double perovskite Sr2CuTeO6: calculated and measured properties

Debye temperature
- expt.: 381 K (polycrystal, calorimetric, T^3 term of the heat capacity below 10 K)
- calculated, DFT (PBEsol): 406.5 K
- calculated, r2SCAN+rVV10: 439 K
- calculated, r2SCAN meta-GGA: 430 K
- calculated, r2SCAN+U, from the elastic constants: 427 K
- calculated, SevenNet-0 (machine-learned potential): 312.4 K

Lattice constant c
- expt.: 8.466 Å (diffraction)
- expt.: 8.467 Å (powder XRD)
- calculated, r2SCAN meta-GGA: 8.547 Å
- calculated, DFT (PBEsol): 8.553 Å
- calculated, DFT (PBE): 8.75 Å